Calculated properties

1. TiNbO4, (100) film, about 13 Å thick ({110} on the underlying tetragonal axes), with S for the outermost O: r²SCAN calculated E_g 0.00 eV
2. (11-20) K4PtPd surface (R-3m, No. 166), 10.7 Å slab: vdW-DF calculated E_g 0.93 eV
3. WMoS4 (P-6m2, No. 187): GFN1-xTB (tight binding) (remark: doubtful: it relaxed to a cell whose proportions differ from the given one's by over 8%) calculated E_g 0.93 eV [experiment: WMoS4 (alloy, P63/mmc): band gap 1.4 eV (photoluminescence at ambient conditions)]
4. Janus PtSSe, sheet, layer number N = 1: PBE+D3(BJ) calculated E_g 1.53 eV
5. (11-20) wurtzite CdTe surface (P63mc, No. 186), 11.5 Å slab: PBE0@PBE calculated E_g 2.81 eV [experiment: CdTe (P63mc): band gap 1.47 eV (film, UV-Vis absorption)]
6. InGaCdO4 (R3m, No. 160): SCAN calculated E_g 1.09 eV
7. (100) InGa2P2As surface (Imm2, No. 44), 6.1 Å slab: HSE06@PBE calculated E_g 1.14 eV
8. Sc2GaAl3N6 (C2/m, No. 12): HSE03 calculated E_g 2.80 eV
9. YInAl2O6 (R3, No. 146): PBE calculated E_g 3.22 eV
10. Hf2ScN3 (Immm, No. 71): PBEsol calculated E_g 0.00 eV
11. WSeTe (P63mc, No. 186), sheet, 2 ML: rVV10 calculated E_g 0.74 eV
12. (11-20) ilmenite NaBiO3 surface, 11.2 Å slab: HSE06 calculated E_g 2.38 eV [experiment: bulk NaBiO3 (R-3): band gap 2.53 eV]